Within PET-MAD-S 1.6 (machine-learned potential), AlInSc2N4 (C2/m, #12) (-0.8% [100] uniaxial strain) (remark: without LO-TO splitting) is found to have a highest Γ-point phonon frequency of 691 cm⁻¹. Al3CuNiRh (Amm2, #38) was studied in MACE-MPA-0 (machine-learned potential) (remark: without LO-TO splitting), where its highest Γ-point phonon frequency equals 352 cm⁻¹. Ni3Sn-type InNi3 ((11-20) plane strained biaxially by +1.5%) was studied in DFT-PBEsol (remark: without LO-TO splitting), where its highest Γ-point phonon frequency equals 263 cm⁻¹. InIrFeZr (F-43m, #216) (constrained to the TiFeIrIn lattice) was studied in PET-OMat-S (machine-learned potential) (remark: without LO-TO splitting), where its highest Γ-point phonon frequency equals 233 cm⁻¹. Mn8Co (I4/mmm, #139) (constrained to the CoNi8 lattice) was studied in PET-OMat-S (machine-learned potential) (remark: without LO-TO splitting), where its highest Γ-point phonon frequency equals 264 cm⁻¹. Within DFT-r2SCAN, CdMg2Se2Te (Cmc21, #36) (-3% [100] uniaxial strain) (remark: without LO-TO splitting) is found to have a highest Γ-point phonon frequency of 292 cm⁻¹. SnHgAgCuS4 (I-4, #82) (under biaxial strain of +2.25% in the (001) plane, other dimensions fixed) was studied in DFT-r2SCAN (remark: without LO-TO splitting), where its highest Γ-point phonon frequency equals 313 cm⁻¹. Within DFT-HSE06, CuLaBaO4 (I4mm, #107) (remark: doubtful: it relaxed to a cell whose proportions differ from the given one's by over 8%; without LO-TO splitting) is found to have a highest Γ-point phonon frequency of 591 cm⁻¹. Within PET-OMat-S (machine-learned potential), tetragonal YSi2 (under biaxial strain of +1.5% in the (001) plane, other dimensions fixed) (remark: without LO-TO splitting) is found to have a highest Γ-point phonon frequency of 369 cm⁻¹. MgRhRuTi (F-43m, #216) was studied in DFT-PBEsol (remark: without LO-TO splitting), where its highest Γ-point phonon frequency equals 340 cm⁻¹. SrBi2O6 (P-31m) (+1.5% biaxial strain in the (10-10) plane) was studied in PET-MAD-S 1.6 (machine-learned potential) (remark: without LO-TO splitting), where its highest Γ-point phonon frequency equals 567 cm⁻¹. Pb2TeI2 (R-3m, #166) was studied in r2SCAN+rVV10 (remark: without LO-TO splitting), where its highest Γ-point phonon frequency equals 118 cm⁻¹. PtLa2 (I4/mcm, #140) was studied in HSEsol (remark: without LO-TO splitting), where its highest Γ-point phonon frequency equals 127 cm⁻¹. Within DFT-PBEsol, TaH (Cccm) (remark: without LO-TO splitting) is found to have a highest Γ-point phonon frequency of 1539 cm⁻¹. Within optB88-vdW, Au3RbSi (R3m, #160) (remark: without LO-TO splitting) is found to have a highest Γ-point phonon frequency of 315 cm⁻¹. Within DFT-r2SCAN, Nb2BaO6 (C2/m, #12) (-2.4% [001] uniaxial strain) (remark: without LO-TO splitting) is found to have a highest Γ-point phonon frequency of 856 cm⁻¹. MgZnTe2 (P-4m2) (-2.25% biaxial strain in the (001) plane, other dimensions held) was studied in DFT-PBEsol (remark: without LO-TO splitting), where its highest Γ-point phonon frequency equals 316 cm⁻¹. Within DFT-r2SCAN, galena (PbS) (+1% strain along the [110] axis, no transverse cell relaxation) (remark: without LO-TO splitting) is found to have a highest Γ-point phonon frequency of 38 cm⁻¹. As measured, unstrained PbS (Fm-3m) has a highest zone-centre phonon of 65.04 cm⁻¹ (300 K, zone-centre TO phonon). Cu2RhBa (R-3m, #166) was studied in MACE-MPA-0 (machine-learned potential) (remark: without LO-TO splitting), where its highest Γ-point phonon frequency equals 193 cm⁻¹. Within DFT (LDA), open-framework Si (Si24) (Cmcm) (+1.6% uniaxial strain along [010]) (remark: without LO-TO splitting) is found to have a highest Γ-point phonon frequency of 522 cm⁻¹. Experimentally, unstrained Si (diamond cubic, Fd-3m) has a highest zone-centre phonon of 520 cm⁻¹ (single crystal, micro-Raman). Within DFT-r2SCAN, ZnCdMg2Te4 (P3m1, #156) (remark: without LO-TO splitting) is found to have a highest Γ-point phonon frequency of 280 cm⁻¹. Nb4N3 (R-3m, #166) was studied in DFT-PBEsol (remark: without LO-TO splitting), where its highest Γ-point phonon frequency equals 545 cm⁻¹. hexagonal close-packed Ir ((11-20) plane strained biaxially by +2.4%) was studied in DFT-r2SCAN (remark: without LO-TO splitting), where its highest Γ-point phonon frequency equals 169 cm⁻¹. InGa3P3Sb (P3m1) (+0.8% biaxial strain in the (11-20) plane) was studied in PET-OMat-S (machine-learned potential) (remark: without LO-TO splitting), where its highest Γ-point phonon frequency equals 342 cm⁻¹. Within PET-OMAD-S (machine-learned potential), MoTaSi2C4 (P3m1, #156) (at p = 4 GPa) (remark: without LO-TO splitting) is found to have a highest Γ-point phonon frequency of 785 cm⁻¹. Within DFT-HSE06, TaZrScO6 (P42nm, #102) (under biaxial strain of +2.4% in the (001) plane, other dimensions fixed) (remark: without LO-TO splitting) is found to have a highest Γ-point phonon frequency of 794 cm⁻¹. La3SeS2 (P-3m1) was studied in PET-OMAD-S (machine-learned potential) (remark: without LO-TO splitting), where its highest Γ-point phonon frequency equals 238 cm⁻¹. Within DFT-r2SCAN, V6Mo3MnCr2 (Cmmm) (-1.2% uniaxial strain along [010]) (remark: without LO-TO splitting) is found to have a highest Γ-point phonon frequency of 338 cm⁻¹. Within DFT-PBEsol, PdPtTi6 (Pm-3, #200) (remark: without LO-TO splitting) is found to have a highest Γ-point phonon frequency of 300 cm⁻¹. Within MACE-MPA-0 (machine-learned potential), AgPd3Hf2 (P4mm, #99) (remark: without LO-TO splitting) is found to have a highest Γ-point phonon frequency of 179 cm⁻¹. Within HSE06+D3, AgNCO (Cmcm) (-2% biaxial strain in the (100) plane) (remark: doubtful: it relaxed to a cell whose proportions differ from the given one's by over 8%; without LO-TO splitting) is found to have a highest Γ-point phonon frequency of 2292 cm⁻¹. Within DFT-PBEsol, SnMg3Se4 (P4/mmm, #123) (constrained to the Mg3SnS4 lattice) (remark: without LO-TO splitting) is found to have a highest Γ-point phonon frequency of 326 cm⁻¹.